Calculated properties

Q: What does GLLB-SC give for a 2D sheet of ordered WS1.5Se0.5 in Cm, #8 (layer count 2)?
A: The theoretical VBM–CBM gap is 1.98 eV.

Task: estimate the HSE06 result for cesium triiodide in Pnma, #62.
Answer: theoretical VBM–CBM gap 2.77 eV
In experiments on CsI3 (Pnma), the band gap is 1.79 eV (single crystal).